Calculated properties

We ran r2SCAN+D3(BJ) on SrCa2F6 (I4/mmm) (remark: without LO-TO splitting) and found that its highest zone-center phonon frequency is 417 cm⁻¹.
We ran PET-OMat-S (machine-learned potential) on NbC (P-6m2) (on the lattice of WC) (remark: without LO-TO splitting) and found that its highest zone-center phonon frequency is 585 cm⁻¹. Measurements on unstrained NbC (Fm-3m) find a zone-centre TO phonon of 17 THz (zone-centre optical mode, TO and LO not distinguished).
When C1 N3 Nb4 (Cmmm) is calculated with GGA-PBE (remark: without LO-TO splitting), the highest zone-center phonon frequency is 680 cm⁻¹.
When tetragonal SiS2 ((001) in-plane biaxial strain of -1.5%) is calculated with DFT-LDA (remark: without LO-TO splitting), the highest zone-center phonon frequency is 544 cm⁻¹. Experimentally, unstrained SiS2 (bulk chain structure of edge-sharing tetrahedra, Ibam) has a highest zone-centre phonon of 630 cm⁻¹ (Raman).
We ran MACE-MPA-0 (machine-learned potential) on ordered Cd0.5Zn0.5O (R3m) (remark: without LO-TO splitting) and found that its highest zone-center phonon frequency is 517 cm⁻¹.
We ran MACE-MPA-0 (machine-learned potential) on Cr2 N8 Ta5 W1 (C2/m) (remark: without LO-TO splitting) and found that its highest zone-center phonon frequency is 592 cm⁻¹.
When ordered MgS0.5Se0.5 (P3m1) is calculated with GGA-PBEsol (remark: without LO-TO splitting), the highest zone-center phonon frequency is 331 cm⁻¹.
We ran rigid-ion Morse (force field) on O8 Si1 Sn2 Ti1 (Cmm2) (remark: without LO-TO splitting) and found that its highest zone-center phonon frequency is 918 cm⁻¹.